First-principles data

formula	space group	system	experiment	functional	remark	result
monoclinic Hg₆PtCl₄	C2/m	-	-	r2SCAN+rVV10	-	volume 27 Å³/atom
tetragonal Sr₅Mn₅Zn₄Ge₁₀	I4̄	-	-	r2SCAN	-	volume 21 Å³/atom
trigonal Ba₄Ta₂O₉	P3̄m1	-	Ba4Ta2O9 (P63/m): volume 17.83 Å³/atom (diffraction)	r2SCAN	-	volume 17 Å³/atom
cubic CaCu₃Al₄O₁₂	Im3̄	-	-	r2SCAN	-	formation energy -2.2 eV/atom
tetragonal ThCo₂Ge₂	I4/mmm	-	-	r2SCAN	-	largest atomic moment 0.99 μB; magnetisation 0.25 T; size of the spin polarisation at Fermi level 7 %; lead of parallel spins over the best other order 7.9 meV per magnetic atom
trigonal Th₂CF₂	P3̄m1	-	-	r2SCAN+rVV10	-	net magnetic moment 0.0 μB/atom
orthorhombic BiCoS₃	Pnma	-	-	r2SCAN+rVV10	-	density 6.47 g/cm³; energy above competing phases 55 meV/atom; cohesive energy 3.80 eV/atom
orthorhombic CaAu₄In	Cmmm	-	-	r2SCAN	-	formation energy -0.5 eV/atom
Rb2BiTaO6	Fm-3m	-	-	r2SCAN	-	volume 14 Å³/atom
TlAcTe2	Fm-3m	-	-	optB88-vdW	-	volume 34 Å³/atom
ZnFe2O2F4	C2/m	-	-	r2SCAN+rVV10	-	density 4.80 g/cm³; energy above competing phases 66 meV/atom; cohesive energy 4.54 eV/atom
monoclinic Cs₂AgCuO₂	C2/m	-	-	r2SCANh	-	net magnetic moment 0.0 μB/atom
cubic potassium metaantimonate (KSbO₃)	Fd3̄m	-	KSbO3 (R-3): volume 15.11 Å³/atom (diffraction)	r2SCAN+rVV10	-	volume 14 Å³/atom
cubic ordered Li₂Ba₀.₅Sr₀.₅	F4̄3m	-	-	r2SCAN	-	theoretical band gap 0.0 eV
tetragonal barium zincate (BaZnO₂)	P4/mmm	-	-	HSE06	-	theoretical band gap 0.4 eV
rutile-type cobalt difluoride	-	-	Néel temperature 38 K (by inelastic neutron scattering, on a powder)	r2SCAN+U fit to orders, Monte Carlo	-	Néel temperature by the fit to orders 28 K
orthorhombic Cs₃Ni₂Cl₇	Cmmm	-	-	r2SCAN+U	-	largest atomic moment 1.67 μB; magnetisation 0.00 T; lead of parallel spins over the best other order -4 meV per magnetic atom
orthorhombic LiCrPO₄	Pnma	-	-	r2SCAN+U	-	largest atomic moment 3.13 μB; magnetisation 0.00 T; lead of parallel spins over the best other order -5 meV per magnetic atom
monoclinic CsTl₃F₄	Cm	-	-	r2SCAN	-	volume 24 Å³/atom
monoclinic EuAs₂O₄	C2/m	-	-	r2SCAN	-	density 4.64 g/cm³; cohesive energy 4.64 eV/atom
hexagonal silver trifluoride (AgF₃)	P6₁22	-	-	r2SCANh	-	volume 14 Å³/atom
rhombohedral Na₂MnCl₆	R3	-	-	r2SCAN+U	-	density 2.41 g/cm³
monoclinic MnFeGaO₄	Cm	-	MnFeGaO4 (spinel, Fd-3m): saturation moment per atom 0.0786 μB (slowly cooled)	r2SCAN+U	-	largest atomic moment 3.99 μB; magnetisation 0.00 T; size of the spin polarisation at Fermi level 100 %; lead of parallel spins over the best other order -56 meV per magnetic atom
cubic Li₃Sn	Fm3̄m	-	-	PBE	-	density 3.26 g/cm³; energy above competing phases 4 meV/atom; cohesive energy 2.39 eV/atom; states at Fermi level 0.33 per eV per atom
Gd3(OH)3S3·H2O	Cm	-	-	r2SCAN+rVV10	-	density 5.10 g/cm³; energy above competing phases 28 meV/atom; cohesive energy 5.01 eV/atom
orthorhombic Cs₂Sc₃F₁₁	Pmmm	-	-	r2SCAN	-	net magnetic moment 0.0 μB/atom
tetragonal sodium peroxide (Na₂O₂)	I4̄m2	-	-	r2SCAN	-	theoretical band gap 1.4 eV
hexagonal Nb₅P₃N	P6₃/mcm	-	-	r2SCAN	-	net magnetic moment 0.0 μB/atom
monoclinic Cs₇Ba₂Ni	C2/m	nonmagnetic calculation	-	r2SCAN	-	formation energy 0.1 eV/atom
1T-lithium titanium disulfide	P3̄m1	-	volume 16.03 Å³/atom (diffraction)	r2SCAN	-	volume 16 Å³/atom
cubic Tl₂PdRuCl₆	Fm3̄m	-	-	r2SCAN+rVV10	the magnetic order is undecided	net magnetic moment 0.1 μB/atom
cubic dysprosium monosulfide (DyS)	Fm3̄m	-	-	r2SCAN+rVV10	4f moments left out	net magnetic moment 0.0 μB/atom